DFT results

We ran r²SCAN on a neutral vacancy on the Se sublattice (VSe) in chalcopyrite copper aluminum selenide (32-atom cell) and found that its calculated widest DOS gap near the Fermi level E_F is 1.536 eV and its calculated HOMO-LUMO energy gap ΔE_HL is 1.536 eV. Measurements on undoped CuAlSe2 (I-42d) find a band gap of 2.61 eV (diffuse reflectance).
We ran GGA-PBE on tetragonal AlNiCu in I4mm and found that its D(E) averaged from about 0.2 eV below to about 0.2 eV above E_F is 0.462 states/eV per atom.
When the (111) facet of molybdenum (Mo) (6.3 Å film) is calculated with GGA-PBEsol, the D(E) averaged from about 0.2 eV below to about 0.2 eV above E_F is 1.055 states/eV per atom.
We ran r²SCAN on rhombohedral AlGa2InAs4 in R3m and found that its calculated widest DOS gap near the Fermi level E_F is 0.443 eV and its calculated HOMO-LUMO energy gap ΔE_HL is 0.443 eV.
We ran r²SCAN on the (11-20) facet of rhombohedral Ga5As4Sb in R3m (4.1 Å film) and found that its conduction band minimum below the vacuum level is 3.7 eV.
When cubic La3Ca4Sr in Im-3m is calculated with r²SCAN, the mean atomic volume is 42 Å³/atom.
We ran r2SCAN+D3(BJ) on a P-for-S substitution (PS) (site 3 of 4) in orthorhombic Mo3NbS8 in Pmm2 (6.25% P) and found that its lattice constant a is 3.226 angstrom, its unit-cell parameter b is 12.03 angstrom, its lattice constant c is 5.590 angstrom, its doped-site bond distance d_avg, averaged over the 3 nearest neighbours is 2.409 angstrom and its relative change in mean atomic volume is -0.506 %.
We ran GGA-PBEsol on the (110) surface of In2Si2O7 in C2/m (5.2 Å film) and found that its ionization energy is 7.3 eV.
We ran GGA-PBEsol on the (010) facet of orthorhombic VTiO4 in Cmmm (9.8 Å film) and found that its D(E) averaged from about 0.2 eV below to about 0.2 eV above E_F is 0.348 states/eV per atom, its spin polarisation near the Fermi level is 99.15 % and its largest local spin magnetic moment μ_spin is 0.995 Bohr magnetons.
We ran DFT-LDA on cuprite-type argentous oxide (remark: doubtful) and found that its formation energy is -0.1 eV per atom. Experiment gives it a formation enthalpy of -30.56 kJ/mol (298 K).
We ran rev-vdW-DF2 on rock salt lead monotelluride in Fm-3m and found that its mean atomic volume is 36 Å³/atom. When it is measured, the volume is 33.90 Å³/atom (diffraction).
We ran GGA-PBE on the (010) facet of orthorhombic lead zirconate titanate 50/50 (Pb2ZrTiO6) in Amm2 (16.1 Å film) and found that its ionization energy is 5.3 eV.